GGA-PBEsol predicts that ErAgPb in P-62m, No. 189 has a lattice constant a of 7.403 Å, a lattice constant c of 4.575 Å, a density of 11.07 g/cm³ and a mean distance to the nearest neighbour of 2.976 Å.
r²SCAN gives YPd5Al2 in I4/mmm, No. 139 a lattice constant a of 4.113 Å, a lattice constant c of 14.88 Å, a density of 8.906 g/cm³ and a mean distance to the nearest neighbour of 2.644 Å. In experiments on it, a = 4.121, c = 14.822 Å (tetragonal ZrNi2Al5-type, powder, X-ray diffraction).
HSE06+D3 gives C8H10 in Pbca, No. 61 (-4.5% biaxial strain in the (100) plane) a lattice constant a of 6.238 Å, a lattice constant b of 15.81 Å, a density of 1.075 g/cm³, a mean distance to the nearest neighbour of 1.100 Å, a shortest distance from C to its first shell of neighbours of 1.066 Å and a longest distance from C to its first shell of neighbours of 1.202 Å. Experimentally, C8H10 (Pbca) has a = 5.953, b = 16.743, c = 7.059 Å (150 K, diffraction, on the paper's own axes).
r²SCAN predicts that AgRu2Al3In in Amm2, No. 38 has a lattice constant a of 4.637 Å, a lattice constant b of 4.630 Å, a lattice constant c of 20.17 Å, a density of 7.759 g/cm³, a mean distance to the nearest neighbour of 2.625 Å and a shortest distance from Ag to its first shell of neighbours of 2.698 Å.
r²SCAN predicts that MgLuPd4In2 in R-3m, No. 166 (-0.75% uniaxial strain along [0001]) has a lattice constant a of 4.658 Å, a lattice constant c of 22.44 Å, a density of 10.10 g/cm³, a mean distance to the nearest neighbour of 2.757 Å, a shortest distance from Pd to its first shell of neighbours of 2.740 Å and a longest distance from Pd to its first shell of neighbours of 3.351 Å.
r²SCAN gives Bi5As4Te in Immm a lattice constant a of 4.170 Å, a lattice constant b of 6.069 Å, a lattice constant c of 22.41 Å, a density of 8.620 g/cm³, a mean distance to the nearest neighbour of 2.937 Å and a shortest distance from Te to its first shell of neighbours of 3.035 Å.
r²SCAN predicts that In2SnS in I-42d, No. 122 has a lattice constant a of 6.235 Å, a lattice constant c of 12.79 Å, a density of 5.080 g/cm³, a mean distance to the nearest neighbour of 2.696 Å, a shortest distance from Sn to its first shell of neighbours of 2.783 Å and a longest distance from Sn to its first shell of neighbours of 2.783 Å.
r²SCAN gives LaPt2Zn2 in I4/mmm, No. 139 a lattice constant a of 4.048 Å, a lattice constant c of 11.85 Å, a density of 11.28 g/cm³ and a mean distance to the nearest neighbour of 2.699 Å.
r²SCAN gives Pt3O8 in R-3 (-1% biaxial strain in the (0001) plane) a lattice constant a of 6.973 Å, a lattice constant c of 8.245 Å, a density of 10.23 g/cm³, a mean distance to the nearest neighbour of 1.948 Å, a shortest distance from O to its first shell of neighbours of 1.933 Å and a longest distance from O to its first shell of neighbours of 2.016 Å.
r2SCAN+D3(BJ) predicts that C20H20F6O4PS12 in P-1, No. 2 (at 3 GPa) has a lattice constant a of 5.276 Å, a lattice constant b of 8.279 Å, a lattice constant c of 15.73 Å, a density of 2.209 g/cm³, a mean distance to the nearest neighbour of 1.322 Å and a shortest distance from P to its first shell of neighbours of 1.612 Å. In the lab, C20H20F6O4PS12 (P-1) shows a = 5.781, b = 9.22, c = 15.784 Å (single crystal, 293 K, single-crystal X-ray diffraction, on the paper's own axes).
GGA-PBEsol gives chalcopyrite MgSnSb2 a lattice constant a of 6.544 Å, a lattice constant c of 12.86 Å, a density of 4.662 g/cm³ and a mean distance to the nearest neighbour of 2.815 Å.
HSE gives wurtzite-stannite Cu2HgGeS4 in Pmn21 (at 4 GPa) a lattice constant a of 7.614 Å, a lattice constant b of 6.459 Å, a lattice constant c of 6.246 Å, a density of 5.715 g/cm³, a mean distance to the nearest neighbour of 2.263 Å and a shortest distance from Ge to its first shell of neighbours of 2.208 Å. Measurements on Cu2HgGeS4 (Pmn21) find a = 7.688, b = 6.556, c = 6.314 Å (X-ray powder diffraction, on the paper's own axes). Measurements on Cu2HgGeS4 (wurtz-stannite, Pmn21) at ambient pressure find a density of 5.526 g/cm³ (300 K, X-ray).
r²SCAN gives CaGeSeO6 in P312, No. 149 a lattice constant a of 4.881 Å, a lattice constant c of 5.090 Å, a density of 4.549 g/cm³ and a mean distance to the nearest neighbour of 1.880 Å.
r²SCAN gives AgC2N3 in Cmcm (+1% uniaxial strain along [001]) (remark: doubtful) a lattice constant a of 3.523 Å and a lattice constant c of 16.26 Å.
GGA-PBEsol predicts that MnNi5Fe2 in I4/mmm (-3% biaxial strain in the (001) plane) has a lattice constant a of 3.403 Å, a lattice constant c of 14.50 Å, a density of 9.100 g/cm³, a mean distance to the nearest neighbour of 2.406 Å, a shortest distance from Ni to its first shell of neighbours of 2.406 Å and a longest distance from Ni to its first shell of neighbours of 2.498 Å.
r²SCAN gives CoCu3Al4 in P4/mmm, No. 123 a lattice constant a of 2.896 Å, a lattice constant c of 11.94 Å, a density of 5.928 g/cm³ and a mean distance to the nearest neighbour of 2.515 Å.